Calculated properties

Ni3TeO6 [R3], on the r2SCAN+U structure
functional: r2SCAN0
calculated band gap: 4.63 eV
observed: band gap = 2.6 eV (single crystal, optical transmittance)

manganese selenophosphate (MnPSe3) [R-3, no. 148], based on the r²SCAN-rVV10 crystal structure
functional: G0W0@r2SCAN
calculated band gap: 2.61 eV
observed: band gap = 2.29 eV (295 K, optical transmission)

russellite bismuth tungsten oxide, structure from r2SCAN relaxation
functional: G0W0@HSE06
calculated band gap: 3.91 eV

FeB-type PtY [Pnma, no. 62]
functional: r2SCANh
formation energy: -1.39 eV/atom
observed: formation enthalpy = -1.078 eV/atom (powder, direct synthesis calorimetry at 1473 K)

ilmenite sodium metabismuthate [R-3, no. 148], structure from r2SCAN relaxation
functional: r2SCAN with independent particles and HSE06's gap, where absorption reaches 1 per μm
remark: by direct transitions alone, 0.22 eV above the indirect gap
calculated optical gap: 2.86 eV
observed: band gap = 2.6 eV

α-ThSi2-type lanthanum disilicide [I41/amd, no. 141]
functional: rev-vdW-DF2
volume: 21.6 Å³/atom

cadmoindite (cadmium thioindate)
functional: rev-vdW-DF2
formation energy: -0.65 eV/atom

zinc-blende ZnSe [F-43m]
functional: RPBE
isotropic shear modulus: 26.1 GPa
isotropic Young's modulus: 66.8 GPa
isotropic Poisson's ratio: 0.278
elastic constant C11: 72.7 GPa
elastic constant C12: 39.0 GPa
elastic constant C13: 39.0 GPa
observed: shear modulus = 28.9 GPa (polycrystal, ultrasonic pulse-echo overlap), Young's modulus = 70.3 GPa, Poisson's ratio = 0.28 (polycrystal, CVD), C11 = 88.3 GPa (average of literature data), C12 = 48.8 GPa (cubic ZnS structure)